Calculated properties

[r²SCAN] alpha-TeO2 (space group P41212): lowest q = 0 optical phonon frequency ν_opt (minus sign if imaginary) = 56.13 1/cm, mean electronic dielectric constant ε∞ = 5.007, long-wavelength index of refraction (isotropic average) = 2.238, double refraction (ne − no) = 0.142; vs observed: electronic permittivity = 5.38 (alpha, tetragonal paratellurite, single crystal, along c, 300 K, FT-IR reflectance), refractive index = 2.26 (at 633 nm), size of the birefringence = 0.16 (paratellurite, single crystal, at 589 nm)
[GGA-PBEsol] RbAlPH (space group P63mc), -1.5% biaxial strain in the (0001) plane: lowest q = 0 optical phonon frequency ν_opt (minus sign if imaginary) = 63.01 1/cm
[rVV10] PS (space group C2/c), 4 GPa: lowest q = 0 optical phonon frequency ν_opt (minus sign if imaginary) = -27.66 1/cm
[LDA] scandium oxide (space group C2/m): lowest q = 0 optical phonon frequency ν_opt (minus sign if imaginary) = 106.9 1/cm